First-principles data

Compound; Symmetry; System; Theory; Remark; Result; experiment
OsMgO₄; P2/c; -; r2SCAN+rVV10; -; V/N 11 Å3/atom; -
titanium nitride; Cm; -; r²SCAN; -; calculated energy gap 0.0 eV; TiN (rock-salt (B1), Fm-3m): band gap = 0 eV (a metal, no gap)
TiZrHfSe₆; P312; pressurized to 1.5 GPa; r2SCAN+D3(BJ); -; lowest zone-center optical phonon frequency (negative if imaginary) 62.96 cm^-1; -
mercury selenide; P3₂21; -0.75% strain applied along the [11̄00] axis; PBEsol; -; V/N 25 Å3/atom; unstrained HgSe (F-43m): volume = 27.98 Å³/atom (diffraction)
SnGeSi₄; I4̄m2; (001) biaxial strain, ε = -2.25%; r²SCAN; -; V/N 22 Å3/atom; -
WHfSe₂Te₂; P6̄m2; -; r2SCAN+rVV10; -; lowest zone-center optical phonon frequency (negative if imaginary) 17.86 cm^-1; -
ScNaTe2; P-3m1; -; PET-OMat-S (machine-learned potential); -; bulk modulus K 32 GPa; -
TiSnO₃; P2₁/m; -; LDA; doubtful; conduction-band effective mass 3.46 m0; -
Cs3RbS2; P-4m2; -; RS-DDH+SOC; -; calculated lowest direct bandgap 3.887 eV; -
Sn2PbSi; R3m; -; r²SCAN; without LO-TO splitting; highest Γ-point phonon frequency 312 cm^-1; -
SnTe2; P63/mmc; -; rVV10; doubtful; lowest zone-center optical phonon frequency (negative if imaginary) -41.51 cm^-1; -
CuMoNb; P4/nmm; -; TM; -; calculated energy gap 0.0 eV; -
sodium hydrosulfide; I4/m; (001) biaxial strain, ε = +1.2%; SevenNet-0 (machine-learned potential); -; V/N 19 Å3/atom; -
hexagonal lanthanum oxide; P3̄m1; -3% strain applied along the [112̄0] axis; PBEsol; -; V/N 16 Å3/atom; unstrained La2O3 (Ia-3): volume = 18.62 Å³/atom (diffraction)
1T-TaS2; P-3m1; +2.4% uniaxial strain along [11-20]; r2SCAN+D3(BJ); -; V/N 20 Å3/atom; unstrained TaS2 (Fmm2): volume = 35.06 Å³/atom (diffraction)
ZnAu₂Sr₂Si₅; Amm2; -; r²SCAN; -; density of states within about 0.2 eV of the Fermi energy 0.348 states/eV per atom; -
Sc₂SbS; R3̄m; -; r²SCAN; -; E_f -1.6 eV per atom; -
cadmium cyanamide; R3̄m; +2.4% [112̄0]/[11̄00] shear strain; HSE06; -; "calculated lowest direct bandgap 3.648 eV; strain energy per atom 0.704 meV/atom; stress in shear 0.703 GPa"; -
AuAg₂RbS₂; C2/m; (010) biaxial strain, ε = +0.8%; optB88-vdW; doubtful: it relaxed to a cell whose proportions differ from the given one's by over 8%; V/N 28 Å3/atom; -
NaO3; P21; -; optB86b-vdW; -; density of states within about 0.2 eV of the Fermi energy 1.145 states/eV per atom; -
Al4PSb3; P3m1; -; HSE06; -; calculated energy gap 0.8 eV; -
Li₂RbCsTe₂; P4mm; -; r²SCAN; -; V/N 34 Å3/atom; -
BeCsBrCl₂; Cc; -; MVS; -; calculated lowest direct bandgap 6.584 eV; -
ZnNaCl₃; R3̄; -; r²SCAN; without LO-TO splitting; highest Γ-point phonon frequency 260 cm^-1; -